Computed values

DFT-PBEsol predicts that ZnCd₃S₂Te₂ on +0%-strained GaSb (cation first) has a barrier strain magnitude of 1.10 %.
HSE06, with the vacuum from r2SCAN+rVV10 predicts that the (100) surface of Li2PdCl6 (C2) has an E_vac − E_VBM (HSE06) of 8.69 eV and an electron affinity χ calculated with HSE06 of 6.23 eV.
PET-MAD corrected by rev-vdW-DF2, by classical dynamics predicts that K₂CuRhCl₆ (C2/m) (element: Cu, temperature: 600, vacancies: 0) (remark: an upper limit) has a logarithm of the copper tracer diffusion coefficient D* (or its upper limit) in the pristine crystal at 600 K of -7.98 log₁₀ of cm²/s and a log σ_ion (or upper bound) for Cu in the ideal lattice from DFT-corrected MLIP MD at T = 600 K of -3.90 S/cm.
HISS gives RbCaAs (P4/nmm) a calculated HISS band gap of 2.31 eV and a calculated excess of the smallest direct bandgap over the fundamental bandgap at the HISS level of 0.18 eV.
DFT-PBE predicts that the Al Σ5(310) GB with both Au and Y has a grain boundary formation energy of -0.844 J/m2, a work of separation of 2.06 J/m2, a GB segregation energy of -1.05 eV per solute and a segregation energy of the least favorably bound solute of -0.689 eV.
HSE (32% exact exchange) predicts that the Ge impurity in Al₄₀Ga₆In₂N₄₈ has a ΔE vs. unstrained binaries of 30 meV per cation.
HSE06+D3 gives PbSbO2Cl (Cmcm) a net magnetization of 0.00 Bohr magnetons per atom.
r2SCAN+rVV10 predicts that LuPdTe (F4̄3m) has an atomic volume of 23.2 Å3/atom.
DFT (r2SCAN) predicts that LiZnVO4 (R-3) has a theoretical density of 3.43 g/cm^3, a decomposition energy (negative if stable) of 7 meV per atom and an atomisation energy per atom of 5.04 eV atom⁻¹. When LiZnVO4 (spinel, Fd-3m) is measured, the density is 4.34 g/cm³ (high-pressure spinel form, X-ray density).
r2SCAN+rVV10 predicts that CdP₂H₆Br₂ (C2/m) has a calculated E_g (direct) of 3.52 eV.
DFT (r2SCAN) predicts that Ba₃In(BO₃)₃ (R3̄) has an atomic volume of 13.9 Å3/atom.
DFT (r2SCAN) gives L12 ScAl₃ (Pm3̄m) a theoretical density of 3.07 g/cm^3, an atomisation energy per atom of 4.18 eV atom⁻¹ and a density of states at the Fermi level of 0.312 per eV per atom. In experiments on ScAl3 (Pm-3m), the density is 3.032 g/cm³ (X-ray density).
DFT-PBEsol gives SrIrO₃ on AO-terminated BaZrO₃ under −2% strain a work of separation of 3.40 J/m2.
VASP (LDA) gives Ce center in the {Y₆Ca₄Lu₂}[Al₄Hf₄](Al₁₂)O₄₈ lattice a photon energy of the emitted light of 2.594 eV and a vibronic bandwidth (300 K) of 226 meV.
Our DFT code (PBEsol) predicts that MoS2: monolayer MoS2 with 2 Ni and 1 Re added, and 1 Mo and 1 S removed, structure ce42f0 has an energy relative to the starting structure of 0.04 eV.
rev-vdW-DF2 predicts that NaLi3O2 (Pn-3m) has a calculated band gap of 3.89 eV.
r2SCAN+rVV10 predicts that Tl₈Sm₇InSe₁₆ (R3̄m) (remark: 4f levels left out) has a calculated band gap of 0.21 eV.
r2SCAN+rVV10 predicts that anduoite (RuAs₂) has a calculated band gap of 0.57 eV. When it is measured, the band gap is 0.69 eV (powder, temperature-dependent resistivity).
VASP (PBE) gives Cu on Pd(100), at 300 K and 0.01 ML/s an activation energy for step descent of 0.515 eV, a log₁₀ of the nucleation density in islands/cm² of 13.17, an exposed seed area fraction after 1 ML of deposition of 4.34 % and an atoms incorporated in the seed via site exchange of 0.0 %.
DFT (r2SCAN) predicts that PrPt₃B (P4mm) has a heat of formation of -0.95 eV atom⁻¹.
r2SCAN+rVV10 gives Pt₅Bi (C2/m) a theoretical density of 19.32 g/cm^3, an atomisation energy per atom of 5.51 eV atom⁻¹ and a density of states at the Fermi level of 0.812 per eV per atom.
DFT-PBE predicts that a Th₃Pa(111) slab (Pm3̄m) has a surface energy of 1.17 J/m2.
vdW-DF3-opt2 predicts that La₂SbI₂ (P3̄m1) has a net magnetization of 0.00 Bohr magnetons per atom.
DD-RSH-CAM gives zinc-blende BeTe a calculated fundamental gap at the DD-RSH-CAM level of 2.91 eV. Experiment gives it a band gap of 2.8 eV.
DFT (r2SCAN) gives Cs₅ScTh(AsO₄)₄ (P3m1) an atomic volume of 20.5 Å3/atom.
VASP (PBEsol with hybrid band edges) predicts that SnS–SnSe mixed crystal with 10% SnSe and Na impurities at a density of 10^20.05 cm⁻³ (growth conditions: 300 °C, anion share 0.85) (remark: in holes, at the solubility limit) has a log10 of the maximum achievable doping in cm⁻³ of 19.60.
DFT (r2SCAN) predicts that a B-Ta₂O₅(111) slab has a VBM depth below vacuum of 7.63 eV.
DFT (r2SCAN) predicts that ErCoGa₂ (Cmcm) (remark: 4f levels left out) has a calculated band gap of 0.00 eV.
DFT (r2SCAN) gives Ni3GeSi5 (Imm2) a calculated band gap of 0.00 eV.
DFT (r2SCAN) gives Ni3Sb2Se2 (P-3m1) a heat of formation of -0.25 eV atom⁻¹.
r2SCAN+rVV10 gives the (110) facet of SbO(AsO₄) (C2/c) (atoms: as cut) a semilocal ionisation potential IP = E_vac − E_V of 10.96 eV and an EA (semi-local DFT) of 8.03 eV.
r2SCAN+rVV10 (on a learned potential's structures, which DFT didn't relax again where its forces were small, with any size correction from that potential's own relaxations) predicts that Cu₄I₃Cl (P4̄3m) (ion: Cu, by: vacancy, directions: 3) has an E_m (Cu vacancy, 3D) of 0.22 eV.